First-principles data

TaOI<sub>3</sub> (C2/m)
functional: r²SCAN+D3(BJ)
volume: 31 Å³/atom

La<sub>2</sub>AlSi<sub>2</sub> (Immm)
functional: DFT-HSE06
density of states within about 0.2 eV of the Fermi level: 0.519 states/eV per atom
shear modulus (Hill average): 53.76 GPa
Young's modulus (Hill average): 130.4 GPa
Poisson's ratio (Hill average): 0.213
longitudinal speed of sound in a polycrystal: 5.363 km/s
transverse speed of sound in a polycrystal: 3.240 km/s

Y<sub>2</sub>CoTiO<sub>6</sub> (R-3)
functional: PBEsol+DMFT
largest lasting moment of a d shell in the paramagnet: 2.802 μB
largest instantaneous moment of a d shell: 2.841 μB

MnAgCuAl (F-43m), +2% biaxial strain in the (001) plane
functional: DFT-PBEsol
density: 7.437 g/cm³
mean distance to the nearest neighbour: 2.640 Å
shortest distance from Ag to its first shell of neighbours: 2.640 Å
longest distance from Ag to its first shell of neighbours: 2.640 Å
strain normal to the (001) plane: -3.444 %

PbGe<sub>8</sub>C (R3m)
functional: DFT-PBEsol
energy of formation: 0.4 eV/atom

AuPd<sub>2</sub>CuSn<sub>2</sub> (P3m1)
functional: DFT-PBEsol
volume: 17 Å³/atom

MoTe2 (P63mc), on the lattice of TiTe2
functional: MS-PBEl
remark: doubtful: the gap is so narrow that the bands may be crossed or inverted
calculated smallest direct gap: 0.066 eV
experiment: unstrained MoTe2 (P63/mmc): smallest direct gap 1.03 eV (room-temperature photoluminescence)

Mn<sub>23</sub>C<sub>6</sub> (Fm-3m), under 3 GPa pressure
functional: DFT-PBEsol
remark: doubtful
volume: 9 Å³/atom
experiment: Mn23C6 (Fm-3m) at ambient pressure: volume 10.25 Å³/atom (298 K, diffraction)